- CsCl-type NiTi: SevenNet-0 (machine-learned potential) average volume per atom 13.5 Å3/atom; vs experiment: NiTi (P21/m): volume 13.73 Å³/atom (diffraction)
- theta-Al2O3, +2.4% uniaxial strain along [001]: MACE-MPA-0 (machine-learned potential) average volume per atom 9.7 Å3/atom; vs experiment: unstrained Al2O3 (C2/m): volume 9.37 Å³/atom (diffraction)